{"compound": "Bi2RuFeO6", "space_group": "C2/m", "system": "at 3 GPa", "method": "HSE06", "magnetic moment [μB/atom]": 0.60}
{"compound": "silver rhenium oxide (AgReO4)", "space_group": "I41/a", "method": "PBE", "density [g/cm³]": 6.617, "lattice constant a [Å]": 5.575, "lattice constant c [Å]": 11.57, "mean distance from the Ag site to its 8 nearest neighbours [Å]": 2.657, "experiment": "density = 6.96 g/cm³, a = 5.372, c = 11.793 Å (297 K, diffraction)"}